Calculations on α-cesium perrhenate [I41/amd, no. 141] (under 4 GPa pressure) with r²SCAN0 yield a calculated Eg^dir of 6.731 eV.

Calculations on K3BiAs6Se12 [P-3, no. 147] (uniaxial [1-100] strain of +2%) with HSE06 hybrid DFT yield a calculated Eg^dir of 2.094 eV.

Calculations on kesterite-type copper zinc tin sulfide (under 8 GPa pressure) with HSE06 hybrid DFT yield a calculated Eg^dir of 1.719 eV and a direction-averaged hole mass mh (harmonic mean) of 0.426 mₑ.

Calculations on C16H10ZnN4O2 [P-1] with RS-DDH yield a calculated Eg^dir of 4.616 eV.

In the lab, unstrained BeO (wurtzite, P63mc) shows a band gap of 10.6 eV. Calculations on β-beryllia ((001) biaxial strain, ε = +1%) with r2SCAN meta-GGA yield a calculated Eg^dir of 7.936 eV.

Calculations on InAl5P6 [C222, no. 21] ((001) biaxial strain, ε = -1.5%) with DFT-LDA yield a calculated Eg^dir of 1.604 eV.

With mTASK, we obtain for CdHg3Zn3Se7 [R3m] a calculated Eg^dir of 0.822 eV.

With DFT (PBEsol), we obtain for RbPbBi [P63mc, no. 186] a calculated Eg^dir of 0.408 eV.

As measured, CdTeMoO6 (P-421m) has a band gap of 3.59 eV (tetragonal). Calculations on CdTeMoO6 [P-421m] with HSE06 hybrid DFT yield a calculated Eg^dir of 4.412 eV.

With r²SCANh, we obtain for CdI2-type silicon disulfide (+6.75% shear deformation between [0001] and [11-20]) a calculated Eg^dir of 2.875 eV.

With HSE06 hybrid DFT, we obtain for AuGaOS [P21/c, no. 14] a calculated Eg^dir of 3.150 eV and a median energy of optical transitions of 6.899 eV.

Calculations on Ge2Sn2TeSSe2 [Cm, no. 8] (under 2 GPa pressure) with SCAN+rVV10 yield a calculated Eg^dir of 0.416 eV.

Calculations on PbClI [C2/m, no. 12] with HSE06 hybrid DFT yield a calculated Eg^dir of 3.325 eV.

With HSE06 hybrid DFT, we obtain for Cd6MgZnS6Se2 [Fmm2] a calculated Eg^dir of 2.155 eV.

Calculations on ordered AgCl0.5I0.5 [P3m1, no. 156] (uniaxial [11-20] strain of +0.5%) with GFN1-xTB (tight binding) yield a calculated Eg^dir of 2.308 eV.

Calculations on RbKC2O2 [Cmcm, no. 63] (uniaxial [010] strain of -1.5%) with mBJ yield a calculated Eg^dir of 4.621 eV.